formula  symmetry  observed  functional  result
Fe1 La1 Ni4  No. 194  Fe1 La1 Ni4 (CaCu5 type, P6/mmm): formation enthalpy -129.7 kJ/mol (298 K, calorimetry)  r²SCAN  ΔHf -0.16 eV atom⁻¹
Be3 Fe2 Ga1  No. 166  -  r²SCAN  bulk modulus K 149 GPa
Tl2C15F2  Pm  -  HSE  calculated VBM–CBM gap 0.00 eV
K1 O2 Sm1  No. 166  -  r2SCAN+rVV10  cell volume per atom 16.9 A^3/atom
Co2 Si3 Ta1 Ti2  No. 63  -  GGA-PBE  magnetization M 0.00 Bohr magnetons per atom
B4 Ni3 Ru1 Tm1  No. 31  -  GGA-PBE  cell volume per atom 10.3 A^3/atom
Rb3Cr4O12  R3  -  r2SCAN+rVV10  max. atomic moment 2.36 Bohr magnetons; μ_0M_s 0.00 T; E(lowest non-FM order) − E(FM) -2 meV per magnetic atom
O-form P₂O₅  -  volume 12.45 Å³/atom (diffraction)  r²SCAN  cell volume per atom 12.7 A^3/atom